Sm4Si2O7Te3 (#141)
functional: r2SCANh
remark: 4f moments left out
net spin moment: 0.00 μB/atom

MgIn2Cl6 (#146)
functional: r2SCAN+rVV10
net spin moment: 0.00 μB/atom

YSbO3 (#148)
functional: vdW-DF-cx
net spin moment: 0.00 μB/atom

YMg7Zr2 (#187)
functional: DFT (r2SCAN)
remark: the magnetic order is undecided
net spin moment: 0.07 μB/atom

CsCuVO4 (#33)
functional: r2SCAN+U
net spin moment: 0.00 μB/atom

NaAgGa2Te4 (#121)
functional: r2SCAN+rVV10
net spin moment: 0.00 μB/atom

YMg2SbO6 (C2/m)
functional: DFT (r2SCAN)
net spin moment: 0.00 μB/atom

CsPrGaPS2 (Cmcm)
functional: r2SCAN+rVV10
remark: 4f moments left out
net spin moment: 0.00 μB/atom

Li2Lu2Y4N7 (#139)
functional: DFT (r2SCAN)
net spin moment: 0.00 μB/atom

vacancy-ordered double perovskite cesium tellurium chloride
functional: r2SCAN+rVV10
net spin moment: 0.00 μB/atom

La4BiO4I (#123)
functional: hybrid DFT (HSE06)
net spin moment: 0.00 μB/atom

SrOsIrSi2 (#119)
functional: DFT (r2SCAN)
net spin moment: 0.00 μB/atom

Pt5AgP (#123)
functional: r2SCAN+rVV10
net spin moment: 0.00 μB/atom

Cu2CdSiSeS3 (#8)
functional: r2SCAN+rVV10
net spin moment: 0.00 μB/atom

Zr3TiTa16N24 (#12)
functional: DFT (r2SCAN)
net spin moment: 0.00 μB/atom

Zn4Sb2Te3 (#17)
functional: r2SCAN+rVV10
net spin moment: 0.00 μB/atom

vanadium dioxide (#14)
functional: SCAN
net spin moment: 0.33 μB/atom

CuMgPt2O6 (#65)
functional: r2SCAN+U
net spin moment: 0.00 μB/atom

BaMgSc2Al2Si2O12 (#5)
functional: DFT (r2SCAN)
net spin moment: 0.00 μB/atom

YTaIr2Sb2 (#31)
functional: DFT (r2SCAN)
net spin moment: 0.00 μB/atom

Be2SnAs6 (C2/m)
functional: DFT (r2SCAN)
net spin moment: 0.00 μB/atom

cadmium gallate (#160)
functional: DFT-PBEsol
net spin moment: 0.00 μB/atom

Ca2Mg(CO3)3 (#9)
functional: DFT (r2SCAN)
net spin moment: 0.00 μB/atom

Mn2Fe3Ni3 (#123)
functional: DFT (r2SCAN)
net spin moment: 2.36 μB/atom

Ag2GaAlTe4 (#121)
functional: r2SCAN+rVV10
net spin moment: 0.00 μB/atom

ScZr3Pd4Pt8 (#139)
functional: DFT (r2SCAN)
net spin moment: 0.00 μB/atom

La3BiTe2 (P-3m1)
functional: r2SCAN+rVV10
net spin moment: 0.00 μB/atom

Sn4TeSe3 (#6)
functional: r2SCAN+rVV10
net spin moment: 0.00 μB/atom

CuPdO2 (#141)
functional: r2SCAN+U
net spin moment: 0.00 μB/atom

Mg6Be24Se25S5 (#115)
functional: r2SCAN+rVV10
net spin moment: 0.00 μB/atom

delafossite cuprous ferrite (#166)
functional: r2SCAN+rVV10
net spin moment: 0.00 μB/atom
expt.: saturation moment per atom 1.25 μB (delafossite, rhombohedral, powder, in a saturating field, 8 K, pulsed-field magnetization)

Tl2PdSe2 (#55)
functional: hybrid DFT (HSE06)
net spin moment: 0.00 μB/atom